DFT results

Ta$_3$Re$_7$ (P3m1); MACE-MPA-0 (machine-learned potential); V/N 16.1 Å³ per atom
ordered NiGe$_{0.5}$Si$_{0.5}$ (P4/mmm); MACE-MPA-0 (machine-learned potential); V/N 12.8 Å³ per atom
ordered BaZr$_{0.5}$Hf$_{0.5}$O$_3$ (P4/mmm); DFT-PBE; V/N 15.0 Å³ per atom
wurtzite indium antimonide (P6$_3$mc); PBE+D3; V/N 35.2 Å³ per atom [experimental value: InSb (F-43m): volume = 33.98 Å³/atom (diffraction)]